DFT results

Calculations on TiW₂CN₂ (#156) (at p = 2 GPa) with LDA yield an average DOS within approximately ±0.4 eV of the Fermi level of 0.496 states/eV per atom.
With r2SCAN+rVV10, we obtain for Fe3Co4Ni2Si3 (P-3m1) (+2% biaxial strain in the (0001) plane) an average DOS within approximately ±0.4 eV of the Fermi level of 0.449 states/eV per atom, a spin polarisation of the electronic states near the Fermi level of -31.78 % and a largest atomic spin magnetic moment of 3.113 μB.
With GFN1-xTB (tight binding), we obtain for TaMo₃S₆Se₂ (#6) ((001) plane strained biaxially by +2%) an average DOS within approximately ±0.4 eV of the Fermi level of 0.281 states/eV per atom, an E(ε) − E(0) of 7.915 meV/atom and an average in-plane stress (tensile positive) of 3.417 GPa.
With WC, we obtain for NbMo₃S₈ (#187) an average DOS within approximately ±0.4 eV of the Fermi level of 0.191 states/eV per atom.
With RPBE, we obtain for TaSiC2 (P63mc) an average DOS within approximately ±0.4 eV of the Fermi level of 0.352 states/eV per atom.
With PBEsol, we obtain for orthorhombic dinickel silicide (-0.5% [001] uniaxial strain) an average DOS within approximately ±0.4 eV of the Fermi level of 0.412 states/eV per atom, an E(ε) − E(0) of 0.229 meV/atom and a uniaxial normal stress (compression negative) of -1.257 GPa.
Calculations on TaTiGe₂ (#59) (at the lattice parameters of HfTiGe₂) with rev-vdW-DF2 yield an average DOS within approximately ±0.4 eV of the Fermi level of 0.520 states/eV per atom.
Calculations on Ta₂NbN₃ (#189) ((0001) plane strained biaxially by -1%) with PBE yield an average DOS within approximately ±0.4 eV of the Fermi level of 0.072 states/eV per atom, an E(ε) − E(0) of 5.696 meV/atom and an average in-plane stress (tensile positive) of -8.000 GPa.
Calculations on C14 TiMn₂ ((0001) plane strained biaxially by +2.4%) with PBE yield an average DOS within approximately ±0.4 eV of the Fermi level of 1.303 states/eV per atom, a spin polarisation of the electronic states near the Fermi level of 17.00 %, an E(ε) − E(0) of 13.82 meV/atom and an average in-plane stress (tensile positive) of 6.953 GPa.
Calculations on In₂B₄Sb₃P₃ (#38) with LDA yield an average DOS within approximately ±0.4 eV of the Fermi level of 0.376 states/eV per atom.
Calculations on ZrMo₂N₃ (#182) ((112̄0) plane strained biaxially by -2.4%) with r2SCAN yield an average DOS within approximately ±0.4 eV of the Fermi level of 0.388 states/eV per atom.
With LAK, we obtain for HfW₂TiO₈ (#47) ((010) plane strained biaxially by -2.4%) an average DOS within approximately ±0.4 eV of the Fermi level of 0.539 states/eV per atom.
With r2SCAN, we obtain for VNbO₄ (#65) (AFM stacking of FM (010) layers) an average DOS within approximately ±0.4 eV of the Fermi level of 0.444 states/eV per atom and a largest atomic spin magnetic moment of 1.319 μB.
With LAK, we obtain for chromium nitride (#139) (-2.4% [110] uniaxial strain) an average DOS within approximately ±0.4 eV of the Fermi level of 0.063 states/eV per atom and a largest atomic spin magnetic moment of 2.647 μB. Experiment gives unstrained CrN (NaCl type) an ordered moment of 2.4 μB (for Cr, low temperature, neutron diffraction).
Calculations on tellurium (#221) with LDA yield an average DOS within approximately ±0.4 eV of the Fermi level of 0.577 states/eV per atom.
With PBEsol, we obtain for MgNiFe4O8 (F-43m) (remark: doubtful) an average DOS within approximately ±0.4 eV of the Fermi level of 0.793 states/eV per atom and a spin polarisation of the electronic states near the Fermi level of -94.07 %.
Calculations on MnFe₂Ni₉ (#123) with PBEsol yield an average DOS within approximately ±0.4 eV of the Fermi level of 0.851 states/eV per atom, a spin polarisation of the electronic states near the Fermi level of -34.04 % and a largest atomic spin magnetic moment of 3.213 μB.
With BLYP, we obtain for Zr₃Si (#86) (at the lattice parameters of Ta₃Si) an average DOS within approximately ±0.4 eV of the Fermi level of 0.819 states/eV per atom.
Calculations on Ti12In2SnSi (P-6m2) with r2SCAN yield an average DOS within approximately ±0.4 eV of the Fermi level of 0.992 states/eV per atom.
With LDA, we obtain for NbTiAlC (P3m1) an average DOS within approximately ±0.4 eV of the Fermi level of 0.365 states/eV per atom.
With PBE, we obtain for Mo3IrO8 (R-3) (-0.8% biaxial strain in the (0001) plane) an average DOS within approximately ±0.4 eV of the Fermi level of 0.362 states/eV per atom, a spin polarisation of the electronic states near the Fermi level of 42.50 %, a largest atomic spin magnetic moment of 0.907 μB, an E(ε) − E(0) of 2.159 meV/atom and an average in-plane stress (tensile positive) of -4.209 GPa.
Calculations on Nb₃WNi₄Si₄ (#6) with r2SCAN yield an average DOS within approximately ±0.4 eV of the Fermi level of 0.526 states/eV per atom.
Calculations on SbB₃P₄ (#38) with r2SCAN yield an average DOS within approximately ±0.4 eV of the Fermi level of 0.258 states/eV per atom.
Calculations on Cr₂SeTe (#38) with PBEsol yield an average DOS within approximately ±0.4 eV of the Fermi level of 0.686 states/eV per atom and a largest atomic spin magnetic moment of 3.120 μB.
Calculations on MnFeGe₂ (#191) (ε_biax = +1% in the (0001) plane, all other strains zero) with LDA yield an average DOS within approximately ±0.4 eV of the Fermi level of 0.941 states/eV per atom, a spin polarisation of the electronic states near the Fermi level of -14.77 %, a largest atomic spin magnetic moment of 1.453 μB, an E(ε) − E(0) of 3.694 meV/atom and an average in-plane stress (tensile positive) of 4.201 GPa.
Calculations on Pt4S3Se3Te2 (P3m1) with optB88-vdW yield an average DOS within approximately ±0.4 eV of the Fermi level of 0.580 states/eV per atom.
With PBE+D3(BJ), we obtain for Sn₂SSe₂Te (#164) (at the lattice parameters of Mo₂SSe₂Te) an average DOS within approximately ±0.4 eV of the Fermi level of 0.517 states/eV per atom.
With PBE, we obtain for Ag₅In₃Sb₄ (#25) an average DOS within approximately ±0.4 eV of the Fermi level of 0.391 states/eV per atom.
Calculations on CrSb2 (Fdd2) (+1.5% biaxial strain in the (010) plane) with PBE yield an average DOS within approximately ±0.4 eV of the Fermi level of 0.328 states/eV per atom, a largest atomic spin magnetic moment of 2.689 μB, an E(ε) − E(0) of 4.660 meV/atom and an average in-plane stress (tensile positive) of 2.132 GPa. Experimentally, unstrained CrSb2 (orthorhombic marcasite, Pnnm) has an ordered moment of 1.9 μB (for Cr, neutron diffraction).
Calculations on TiWMo₂Si₈ (#119) with PBEsol (remark: doubtful: the average over energy may be far from the value at the Fermi level itself, and can even change the other way) yield an average DOS within approximately ±0.4 eV of the Fermi level of 0.314 states/eV per atom.
Calculations on Pd₂Na (#194) with PBE yield an average DOS within approximately ±0.4 eV of the Fermi level of 0.634 states/eV per atom.
Calculations on ScMn₆Sn₆ (#191) (FM) with PBE yield an average DOS within approximately ±0.4 eV of the Fermi level of 0.495 states/eV per atom, a spin polarisation of the electronic states near the Fermi level of -22.91 % and a largest atomic spin magnetic moment of 2.525 μB. Measurements on ScMn6Sn6 (P6/mmm) find an ordered moment of 2.19 μB (for Mn, 2 K, neutron diffraction).